First-principles data

Compound	Symmetry	System	measured	Method	Remark	Average volume per atom [Å³ per atom]
Ge2H6O2S	Cmcm	-	-	PET-OMat-S+D3(BJ) (machine-learned potential)	-	13.8
UFe2Si2	I4/mmm	+0.75% biaxial strain in the (001) plane	-	DFT (PBEsol)	-	14.1
rhombohedral CaSnC2O6	R-3	+1.5% (0001) biaxial strain	-	SevenNet-l3i5 (machine-learned potential)	-	13.8
tetragonal TiGeSe	P4/nmm	under uniaxial strain of -0.5% in the [100] direction	-	DFT (r2SCAN)	-	17.1
cubic NiGe	P2_13	-	NiGe (Pnma): volume 13.40 Å³/atom (diffraction)	DFT (r2SCAN)	-	12.7
monoclinic Sr5N2Se2	C2/m	+1.5% (001) biaxial strain	-	MACE-MPA-0 (machine-learned potential)	-	27.7
Mg2Cu3SbO6	R-3c	-1.6% biaxial strain in the (10-10) plane	-	MACE-MPA-0+D3(BJ) (machine-learned potential)	-	11.8
C38H22	P21/c	-	volume 10.64 Å³/atom (173 K, diffraction)	r2SCAN+D3(BJ)	doubtful: the cell isn't fully relaxed	10.2
trigonal TaNb2S3Se3	P3m1	-	-	r2SCAN+D3(BJ)	-	20.6
orthorhombic CaMgS2	Pmmn	-	-	DFT (PBEsol)	-	21.0
rhombohedral ordered Mg0.25Cd0.25Zn0.5O	R3m	+1% (11-20) biaxial strain	-	DFT (r2SCAN)	-	13.0
PdAu2In6	C2/c	-	-	DFT (PBEsol)	-	22.4
Si3GeC2	Cmc21	+1% uniaxial strain along [100]	-	DFT (PBEsol)	-	13.3
C7H9N	C2/c	-	volume 9.41 Å³/atom (150 K, diffraction)	HSE06+D3	doubtful: two programs disagree under rVV10	8.9
cubic TmIn3	Pm-3m	-	volume 22.10 Å³/atom (diffraction)	DFT (PBEsol)	-	23.6
cubic RuPtNiAl	F-43m	-	-	hybrid DFT (HSE06)	-	13.3
hexagonal SnGe2	P6_222	-	-	DFT (PBEsol)	-	21.2
SnCd3SeTe3	Amm2	-	-	PET-OMat-S (machine-learned potential)	-	34.0
trigonal Sc6SeTe8	P3m1	+1% (0001) biaxial strain	-	r2SCAN+rVV10	-	29.9
orthorhombic SrPd2AsP3	Imm2	-	-	r2SCAN+SOC	-	20.3
monoclinic Hf3Si3N8	C2	-	-	DFT (PBEsol)	-	11.5
tetragonal Ti4Ag3	I4/mmm	-	-	EAM (force field)	-	17.8
Pb2SiGe2	Cm	-1% uniaxial strain along [100]	-	DFT (PBEsol)	-	28.3
vysotskite (PdS)	-	under uniaxial strain of +2.4% in the [100] direction	unstrained PdS (P42/m): volume 17.08 Å³/atom (diffraction)	BEEF-vdW	-	18.2
ZnAl2SiN4	Pm	-	-	DFT (PBEsol)	-	10.4
Sr3Mo2Se7	I4/mmm	-	-	PET-OMat-S (machine-learned potential)	-	26.7
Sc3ZrPd2	P4/mmm	-	-	DFT (r2SCAN)	-	19.8
monoclinic CsRbAgBi	P2_1/m	-	-	DFT (r2SCAN)	-	42.0
BaSrW2O8	I-4	-	-	GAM	-	16.5
WZ InAs	-	-	InAs (F-43m): volume 27.79 Å³/atom (diffraction)	DFT-LDA	-	27.5
rhombohedral ordered In0.75Ga0.25P	R-3m	at a pressure of 1.5 GPa	-	PET-MAD-S 1.6 (machine-learned potential)	-	19.4
triclinic PdS2Br6	P-1	-	-	rVV10	-	28.7